Simulation summary

Formula & Symmetry & System & Theory & Bulk modulus B$_{0}$ [GPa] & measured \\
\hline
Ge$_{2}$SeTe & P4/mmm, no. 123 & 1.5 GPa & LDA & 68 & Ge2SeTe (alloy, R3m) at ambient pressure: bulk modulus 43 GPa (synchrotron powder XRD in a diamond anvil cell) \\
Ge2SSe3 & P3m1 & - & PBE+D3(BJ) & 39 & - \\
HfSiN$_{2}$O & Cc, no. 9 & - & SevenNet-l3i5 (machine-learned potential) & 146 & - \\
Sn$_{3}$S$_{2}$Se & P$\bar{3}$m1, no. 164 & - & GGA-PBEsol & 59 & - \\
GeSi3C4 & P3m1 & - & PET-OMat-S (machine-learned potential) & 198 & - \\
Sc2AlN3 & Immm & - & CHGNet 0.3.0 (machine-learned potential) & 167 & - \\
CuFeV4O12 & P-1 & - & CHGNet 0.3.0 (machine-learned potential) & 30 & - \\
L12 ScIr3 & Pm-3m & - & GGA-PBE & 245 & - \\
Mg$_{3}$SeTe$_{2}$ & P3m1, no. 156 & - & LDA & 42 & - \\
ZrMo$_{2}$N$_{3}$ (zirconium molybdenum nitride) & P6$_{3}$22, no. 182 & - & LDA & 344 & - \\
AlInO$_{3}$ (aluminum indium oxide) & R3c, no. 161 & - & MACE-MPA-0 (machine-learned potential) & 167 & - \\
GeSi$_{2}$ & P$\bar{3}$m1, no. 164 & - & GGA-PBEsol & 85 & - \\
Mn-Cu-Ni compound Mn$_{2}$Cu$_{3}$Ni$_{3}$ & P4mm, no. 99 & - & PET-OMat-S (machine-learned potential) & 146 & - \\
Be2TiGeO6 & R3 & - & MACE-MPA-0 (machine-learned potential) & 73 & - \\
δ-TaN & - & - & PW91 & 332 & TaN (P-6m2): bulk modulus 351 GPa (powder, in situ high-pressure X-ray diffraction) \\
W-Nb compound WNb & Cmmm, no. 65 & - & GGA-PBEsol & 252 & - \\
AlCu2InO4 & P-3m1 & - & MACE-MPA-0 (machine-learned potential) & 130 & - \\
BiIn$_{3}$O$_{6}$ (bismuth indium oxide) & R3, no. 146 & - & SevenNet-0+D3(BJ) (machine-learned potential) & 136 & - \\
Mn2InB2 & Cmmm & - & PET-OMat-S (machine-learned potential) & 154 & - \\
ZrHfN$_{2}$ (zirconium hafnium nitride) & P4/mmm, no. 123 & - & GGA-PBEsol & 280 & - \\
AgCoO$_{2}$ (silver cobalt oxide) & R$\bar{3}$m, no. 166 & using the NaCoO$_{2}$ cell parameters & revPBE & 243 & - \\
Y$_{4}$P$_{2}$Se$_{3}$ & P$\bar{6}$m2, no. 187 & - & MACE-MPA-0 (machine-learned potential) & 55 & - \\
Ru4GeSi3 & R3 & - & PET-OMat-S (machine-learned potential) & 187 & - \\
Sn$_{2}$NF$_{4}$Br & Pmmm, no. 47 & - & PET-MAD-S 1.6 (machine-learned potential) & 73 & - \\
B2 RuAl & - & - & GGA-PBE & 205 & bulk modulus 208 GPa \\
PbRuO$_{4}$ (lead ruthenium oxide) & Cmmm, no. 65 & - & MACE-MPA-0 (machine-learned potential) & 106 & - \\
La-Os-Sn compound LaOs$_{3}$Sn$_{2}$ & P6/mmm, no. 191 & - & PET-OMat-S (machine-learned potential) & 158 & - \\
In$_{3}$GaN$_{4}$ (indium gallium nitride) & Amm2, no. 38 & - & PET-OMat-S (machine-learned potential) & 126 & - \\
ZrTa2 & Fmmm & - & GGA-PBE & 144 & - \\
NaLiBi$_{2}$O$_{6}$ (sodium lithium bismuth oxide) & Cmmm, no. 65 & - & MACE-MPA-0 (machine-learned potential) & 100 & - \\
Cd$_{3}$Bi$_{2}$S$_{2}$Cl$_{8}$ & C2/m, no. 12 & - & LDA & 48 & - \\
Ag$_{2}$MgGeS$_{4}$ & I$\bar{4}$, no. 82 & - & PET-MAD-S 1.6 (machine-learned potential) & 55 & - \\